First-principles data

- YInSi₂O₇ (C2, #5): r2SCAN meta-GGA enthalpy of formation -3.04 eV per atom
- ZrTaCSi (R3m): r2SCAN+rVV10 (remark: doubtful: it includes the strain energy of another functional's geometry) enthalpy of formation -0.60 eV per atom
- LaNiAg (P6̄2m, #189): PET-OMat-S (machine-learned potential) enthalpy of formation -0.29 eV per atom
- Ge₂Ga₂S₅ (P3̄m1, #164): PET-OMAD-S (machine-learned potential) (remark: doubtful: it includes the strain energy of another functional's geometry) enthalpy of formation -0.44 eV per atom
- Ti₆Ni₁₆Si₇ (Fm3̄m, #225): DFT (PBE) enthalpy of formation -0.70 eV per atom
- WVS₂Te₂ (P3m1, #156): DFT (PBE) (remark: doubtful: it includes the strain energy of another functional's geometry) enthalpy of formation -0.47 eV per atom
- HfZrO₄ (P4̄m2, #115): DFT (PBE) (remark: doubtful: it includes the strain energy of another functional's geometry) enthalpy of formation -3.40 eV per atom
- NiSb2F12 (P-1): DFT-LDA (remark: doubtful: it includes the strain energy of another functional's geometry) enthalpy of formation -2.32 eV per atom
- TiPtSi₄ (R3̄m, #166): DFT (PBEsol) enthalpy of formation -0.42 eV per atom
- Ta₂MoGeSi₅ (Cm, #8): DFT (PBE) enthalpy of formation -0.36 eV per atom
- Hf3TiN2 (Cc): PET-OMat-S (machine-learned potential) enthalpy of formation -1.29 eV per atom
- VAsBr (Cmmm, #65): DFT (PBEsol) enthalpy of formation -0.32 eV per atom
- Zn₃P₂ (Pn3̄m, #224): SevenNet-l3i5 (machine-learned potential) enthalpy of formation -0.02 eV per atom [measured: Zn3P2 (P42/nmc): formation enthalpy = -165.3 kJ/mol, or -0.34271 eV/atom (298 K)]
- Mn5Sn3 (P63/mcm): AM05 (remark: doubtful: it includes the strain energy of another functional's geometry) enthalpy of formation 0.22 eV per atom
- wurtzite CdS: MACE-MPA-0+D3(BJ) (machine-learned potential) enthalpy of formation -0.68 eV per atom [measured: formation enthalpy = -144 kJ/mol (298 K)]
- Zr₃CN (R3c, #161): r2SCAN meta-GGA (remark: doubtful: it includes the strain energy of another functional's geometry) enthalpy of formation -1.20 eV per atom
- Ti₂NbMoN₄ (P3m1, #156): WC (remark: doubtful: it includes the strain energy of another functional's geometry) enthalpy of formation -1.29 eV per atom
- SrCo₃Ru₄O₁₂ (Im3̄, #204): PBE+U enthalpy of formation -1.57 eV per atom
- AgAlMn₂O₆ (P4/mmm, #123): DFT (PBEsol) (remark: doubtful: it includes the strain energy of another functional's geometry) enthalpy of formation -1.34 eV per atom
- Cu2NiSn (F-43m): DFT (PBE) enthalpy of formation -0.04 eV per atom [measured: Cu2NiSn (alloy, Fm-3m): formation enthalpy = -56.39 kJ/mol (298 K, tin solution drop calorimetry)]
- FeSi-type RuSi (P2₁3, #198): DFT (PBE) enthalpy of formation -0.63 eV per atom [measured: RuSi (phase not stated): formation enthalpy = -67 kJ/mol (298 K)]
- PtNi₃Ga₄ (R3, #146): DFT (PBE) enthalpy of formation -0.46 eV per atom
- RuRhAl₂ (P4/mmm, #123): DFT (PBEsol) enthalpy of formation -0.90 eV per atom
- TaNb₅As₆ (P6̄m2, #187): DFT (PBEsol) enthalpy of formation -0.72 eV per atom